Within DFT (PBEsol), KNaMg2P2 (P4mm, tetragonal) is found to have a mean electronic relative permittivity of 6.648, a long-wavelength refractive index (mean over directions) of 2.578 and a birefringence (extraordinary less ordinary index) of -0.253.
As measured, BeTe (F-43m) has an electronic permittivity of 6.9 and a refractive index of 2.65 (at 589 nm). Within DFT (PBEsol), BeTe (F-43m) is found to have a mean electronic relative permittivity of 7.535, a long-wavelength refractive index (mean over directions) of 2.745 and a birefringence (extraordinary less ordinary index) of 0.000.
NaBeN (P6_3/mmc, hexagonal) was studied in DFT (PBEsol) (remark: doubtful), where its mean electronic relative permittivity equals 4.851 and its long-wavelength refractive index (mean over directions) equals 2.203.
Al2Ga2GeO8 (C2/m, monoclinic) was studied in DFT (r2SCAN), where its mean electronic relative permittivity equals 3.298 and its long-wavelength refractive index (mean over directions) equals 1.816.
Within DFT (PBEsol), CaWS4 (I4_1/a, tetragonal) (remark: doubtful) is found to have a mean electronic relative permittivity of 7.647 and a long-wavelength refractive index (mean over directions) of 2.765.
Within HLE16, Ba5Se4Te (Immm, orthorhombic) is found to have a mean electronic relative permittivity of 4.263 and a long-wavelength refractive index (mean over directions) of 2.065.
Li3NbO4 (I4/mmm, tetragonal) ((110) biaxial strain, ε∥ = +1.5%, ε⊥ = 0) was studied in DFT (PBEsol) (remark: doubtful), where its mean electronic relative permittivity equals 4.896 and its long-wavelength refractive index (mean over directions) equals 2.213.
Within r2SCAN+D3(BJ), KBa2BiO5 (Immm) (-2% biaxial strain in the (010) plane) is found to have a mean electronic relative permittivity of 3.896 and a long-wavelength refractive index (mean over directions) of 1.974.
BeCu2Br2Cl2 (Fmm2, orthorhombic) was studied in DFT-LDA, where its mean electronic relative permittivity equals 4.130 and its long-wavelength refractive index (mean over directions) equals 2.032.
Na2ZnPbSeS3 (Cm) was studied in DFT (r2SCAN) (remark: doubtful), where its mean electronic relative permittivity equals 5.506 and its long-wavelength refractive index (mean over directions) equals 2.347.
KRhTe2 (R-3m) was studied in DFT (PBEsol) (remark: doubtful), where its mean electronic relative permittivity equals 16.65 and its long-wavelength refractive index (mean over directions) equals 4.081.
Within r2SCAN+D4, Rb2SeCl4IBr (I4mm) is found to have a mean electronic relative permittivity of 3.836 and a long-wavelength refractive index (mean over directions) of 1.958.
When unstrained CuAlO2 (R-3m) is measured, the electronic permittivity is 3.6 (single crystal, along c, refractive index from interference fringes). 2H delafossite CuAlO2 (-2.4% equibiaxial strain in (11-20)) was studied in PBEsol+D3(BJ), where its mean electronic relative permittivity equals 5.688 and its long-wavelength refractive index (mean over directions) equals 2.385.
Within DFT-LDA, Cs2PtI2Br2 (Pmm2, orthorhombic) is found to have a mean electronic relative permittivity of 3.147 and a long-wavelength refractive index (mean over directions) of 1.774.
Within DFT (PBEsol), K2NaAuO (P4/mmm, tetragonal) (remark: doubtful) is found to have a mean electronic relative permittivity of 5.070 and a long-wavelength refractive index (mean over directions) of 2.252.
Rb3TaSe2Po2 (Fmm2, orthorhombic) was studied in DFT (r2SCAN), where its mean electronic relative permittivity equals 4.262 and its long-wavelength refractive index (mean over directions) equals 2.064.
Within DFT (r2SCAN), RbKAuP (Ama2) (remark: doubtful) is found to have a mean electronic relative permittivity of 5.953 and a long-wavelength refractive index (mean over directions) of 2.440.
Ba2Sb2O7 (Imma, orthorhombic) was studied in DFT (r2SCAN), where its mean electronic relative permittivity equals 3.983 and its long-wavelength refractive index (mean over directions) equals 1.996.
MgTe (P4_2/mnm, tetragonal) (1.5 GPa) was studied in DFT (PBEsol), where its mean electronic relative permittivity equals 5.407, its long-wavelength refractive index (mean over directions) equals 2.325 and its birefringence (extraordinary less ordinary index) equals 0.002.
Within DFT (PBEsol), Cs4Au2PBi (Amm2) (remark: doubtful) is found to have a mean electronic relative permittivity of 7.658 and a long-wavelength refractive index (mean over directions) of 2.767.
Sr3Sc2O5S (P4/mmm) (+2.25% biaxial strain in the (001) plane) was studied in DFT-LDA, where its mean electronic relative permittivity equals 4.713, its long-wavelength refractive index (mean over directions) equals 2.171 and its birefringence (extraordinary less ordinary index) equals -0.014.
GaAl2BP4 (R3m, rhombohedral) was studied in DFT (PBEsol) (remark: doubtful), where its mean electronic relative permittivity equals 9.694 and its long-wavelength refractive index (mean over directions) equals 3.114.
Within r2SCAN+D3(BJ), InGa3Te4I4 (P1, triclinic) (remark: doubtful) is found to have a mean electronic relative permittivity of 6.028 and a long-wavelength refractive index (mean over directions) of 2.455.
CsAg2I3 (Immm) was studied in DFT (PBEsol), where its mean electronic relative permittivity equals 5.081 and its long-wavelength refractive index (mean over directions) equals 2.254.